PBEsol predicts that GdPtBi in F-43m, no. 216 has a maximum site-projected spin moment of 6.811 μ_B. When it is measured, the ordered moment is 7.6 μB (half-Heusler (MgAgAs type), for Gd, 0 K, neutron powder diffraction).

r2SCAN predicts that ordered W<sub>0.8</sub>Mo<sub>0.2</sub>C in Cm, no. 8 has a shortest W nearest-neighbour distance of 2.195 Å and a longest W–neighbour distance in the first coordination sphere of 2.204 Å.

PBE+D3(BJ) predicts that TiMo<sub>3</sub>Se<sub>4</sub>Te<sub>4</sub> in P3m1, no. 156 (under biaxial strain of +2% in the (0001) plane, other dimensions fixed) has an electronic density of states near the Fermi level (within about 0.4 eV) of 0.318 states/eV per atom, a total energy per atom referenced to zero strain of 8.402 meV/atom and a mean biaxial stress (tension positive) of 3.084 GPa.

PBE+U gives GdLaSiP<sub>9</sub> in P2<sub>1</sub>/m, no. 11 an E<sub>f</sub> of -0.5 eV per atom.

MACE-MPA-0+D3(BJ) (machine-learned potential) predicts that LuScAl2O6 in R3 has a lowest zone-center optical phonon frequency (negative if imaginary) of 135.4 cm-1.

PBEsol predicts that AlBN2 in P-4m2 (remark: doubtful) has a m<sub>h</sub>* (harmonic average over directions) of 0.711 m_e.

PBE+U gives La2Zn2CrO7 in P-421m a cell volume per atom of 15 A^3/atom.

PBE+D3(BJ) predicts that VSnS2Se2 in P3m1 (+2% biaxial strain in the (0001) plane, other dimensions held) has a net magnetic moment μ of 0.2 μB per atom.

SevenNet-l3i5 (machine-learned potential) gives Nb2Se5 in I4/mmm a C11 of 52.97 GPa, a C12 of 55.30 GPa, a C13 of 31.54 GPa, a C33 of 44.50 GPa and a C44 of 5.89 GPa.

PBE predicts that In<sub>3</sub>PAs<sub>2</sub> in I-4m2, no. 119 has a lowest zone-center optical phonon frequency (negative if imaginary) of 49.86 cm-1.

LDA predicts that CoB in Cmcm has a cell volume per atom of 7 A^3/atom. In experiments on CoB (Pnma), the volume is 7.86 Å³/atom (diffraction).

rSCAN gives CoF<sub>2</sub> in P4<sub>2</sub>/mnm, no. 136 a maximum site-projected spin moment of 2.601 μ_B. Experiment gives CoF2 (P42/mnm) an ordered moment of 2.57 μB (rutile, powder, for Co, neutron diffraction).